PBEsol run on ZnCdMgTe3 [P63mc] finished: volume = 31.6 Å³/atom
HSE12s run on MnCdAl2 [I4/mmm] (remark: not the ground state) finished: calculated Eg = 0.00 eV
HSE06+D3 run on AsS [C2/c] finished: calculated minimum vertical band gap = 2.739 eV
PET-MAD-S 1.6 (machine-learned potential) run on GaBa2Sb2 [Cmc21] finished: volume = 37.7 Å³/atom
SCAN run on Li4K2SbAs [Pmm2] finished: strong optical absorption onset E_onset at 10 μm⁻¹ = 2.471 eV, reflectance R at λ = 589 nm = 25.06 %, n at 589 nm = 2.998, extinction coefficient at 589 nm = 0.140, n at 193 nm = 0.917, extinction coefficient at 193 nm = 1.509
r2SCAN run on B2 NiAl [Pm-3m] finished: volume = 11.7 Å³/atom; vs lab value: volume 11.96 Å³/atom (diffraction)
rev-vdW-DF2 run on GeS [Pmma] finished: average DOS within approximately ±0.2 eV of the Fermi level = 0.082 states/eV per atom
PBEsol run on normal spinel Al2MgO4 finished: median energy of optical excitations = 12.48 eV
HSE06 run on AsNiO3 [Pnma] (remark: not the ground state) finished: calculated Eg = 0.00 eV
r2SCAN run on Au2Li7 [P-31m] finished: volume = 16.9 Å³/atom
r2SCAN run on Ta3Co7NiAl [P3m1] finished: average DOS within approximately ±0.4 eV of the Fermi level = 0.989 states/eV per atom, spin polarization near the Fermi level = -20.53 %, maximum site-projected spin moment = 1.727 μB
evGW0@r2SCAN run on Mo2W2Se3Te5 [Cm], at 4 GPa finished: calculated Eg = 0.88 eV